Simulation summary

At the DD-PBE0 level, BSeF [P3m1, no. 156] shows a theoretical lowest direct bandgap of 5.502 eV.
According to rVV10, NbPt2Se3Te3 [P3m1, no. 156] (remark: without LO-TO splitting) has a maximum zone-center phonon frequency (no LO-TO splitting) of 227 cm-1.
At the mTASK level, NaBaLaCl6 [P3] (on the lattice of NaBaLaBr6) shows a theoretical lowest direct bandgap of 4.835 eV.
At the LDA level, Pb4SeS2Te [C2/m] shows an incompressibility of 59 GPa.
At the mTASK level, SrCoO6Cl [P312, no. 149] shows an electron effective mass of 1.87 m_e.
At the r2SCAN+D3(BJ) level, NbHgI4 [C2/m, no. 12] shows a Hg-site bond length averaged over the 6 nearest neighbours of 3.467 Å.
At the PET-OMat-S (machine-learned potential) level, MgRuZn [Imma, no. 74] shows a minimum optical phonon frequency ω_min at the Γ point (imaginary modes negative) of 76.83 cm-1.
According to rev-vdW-DF2, AlGeSe [R-3m, no. 166] (fixed AlGeTe cell) has an average distance from each atom to its closest neighbor of 2.504 Å and a Se-site bond length averaged over the 3 nearest neighbours of 2.560 Å.
According to PBEsol, ordered Cd0.8Zn0.2Te [I-4m2, no. 119] has a hole conductivity effective mass (directional harmonic mean) of 0.148 m_e, a Voigt–Reuss–Hill shear modulus of 15.50 GPa, an E_VRH of 41.50 GPa, a single-crystal elastic constant C11 of 67.54 GPa and a single-crystal elastic constant C12 of 24.37 GPa.
At the r²SCAN level, Ca2V2O7 [P-1, no. 2] (+2% isotropic strain within the (001) plane) shows a lattice parameter a of 6.795 Å, a unit cell dimension b of 7.082 Å, a c-axis lattice parameter of 6.997 Å, a crystal density of 3.292 g cm⁻³, an average distance from each atom to its closest neighbor of 1.830 Å and a distance from oxygen to the closest atom in its first coordination shell of 1.661 Å. In experiments on Ca2V2O7 (P-1), a = 6.668, b = 6.923, c = 7.018 Å (powder XRD, on the paper's own axes).
At the PET-OMat-S+D3(BJ) (machine-learned potential) level, C2F6O3 [P-1] (at 6 GPa) shows a volume per atom of 10.0 Å³/atom. In experiments on C2F6O3 (P-1) at ambient pressure, the volume is 12.73 Å³/atom (diffraction).
According to HSE06, AlBAs2 [P-4m2, no. 115] (-1% isotropic strain within the (100) plane) has a theoretical VBM–CBM gap of 1.16 eV.
According to r²SCAN, Zn2Si2PSb3 [C2, no. 5] (remark: doubtful) has an electron effective mass of 0.19 m_e.
According to HSEsol, MgNb2Ni3 [P4/mmm, no. 123] (-1.6% isotropic strain within the (001) plane) has a theoretical VBM–CBM gap of 0.00 eV.
At the PBEsol level, Sn3SiGe4 [Amm2] (+1% biaxial strain in the (100) plane) (remark: without LO-TO splitting) shows a maximum zone-center phonon frequency (no LO-TO splitting) of 329 cm-1.
According to r2SCAN+D3(BJ), Mg2Al2S3Te2 [P-3m1, no. 164] has an electron effective mass of 0.34 m_e.